Simulation summary

zincblende CuCl (space group F-43m, no. 216) by PBE+D3(BJ) -> volume 19.2 Å^3/atom [measured: volume = 19.90 Å³/atom (diffraction)]
VAlN (space group P4/nmm) by PET-MAD-S 1.6 (machine-learned potential) -> volume 11.0 Å^3/atom
ordered Ta$_{0.4}$Nb$_{0.6}$P (space group Immm, no. 71) by GGA-PBEsol -> volume 16.0 Å^3/atom
zincite (ZnO), at 5 GPa by rigid-ion Morse (force field) -> volume 11.3 Å^3/atom [measured: ZnO (P63mc) at ambient pressure: volume = 11.90 Å³/atom (293 K, diffraction)]
alpha-PbO (space group P4/nmm, no. 129) by rev-vdW-DF2 -> volume 20.5 Å^3/atom [measured: volume = 19.84 Å³/atom (diffraction)]
TlAsF6 (space group R-3) by PET-MAD-S 1.6 (machine-learned potential) -> volume 15.2 Å^3/atom
ZrGeO$_{4}$ (space group Cmmm, no. 65) by r²SCAN -> volume 11.2 Å^3/atom [measured: ZrGeO4 (I41/a): volume = 10.41 Å³/atom (diffraction)]
cubic HfO2 (space group Fm-3m) by DFT-LDA -> volume 10.4 Å^3/atom [measured: volume = 11.15 Å³/atom (diffraction)]
ZrVW intermetallic (space group Imma, no. 74), -0.5% biaxial strain in the (001) plane by rev-vdW-DF2 -> volume 17.3 Å^3/atom
cobalt nickel silicide (Co$_{3}$NiSi$_{8}$) (space group Cmmm, no. 65), +1% uniaxial strain along [100] by GGA-PBE -> volume 12.9 Å^3/atom
PbHgSe2 (space group P3m1) by rev-vdW-DF2 -> volume 28.8 Å^3/atom
B2 ScRu, at 16 GPa by MACE-MPA-0 (machine-learned potential) -> volume 15.2 Å^3/atom [measured: ScRu (Pm-3m) at ambient pressure: volume = 16.43 Å³/atom (diffraction)]
delta-H$_{3}$AlO$_{3}$ by GGA-PBE -> volume 6.9 Å^3/atom [measured: H3AlO3 (P21/c): volume = 7.54 Å³/atom (diffraction)]
strontium iron hafnium oxide (SrFe$_{2}$HfO$_{6}$) (space group P4/mmm, no. 123) by MACE-MPA-0 (machine-learned potential) -> volume 11.5 Å^3/atom
manganese tin nitride (Mn$_{3}$SnN) (space group R-3m, no. 166) by GGA-PBE -> volume 12.7 Å^3/atom
TaMoGeSi3 (space group P4mm) by DFT-LDA -> volume 14.0 Å^3/atom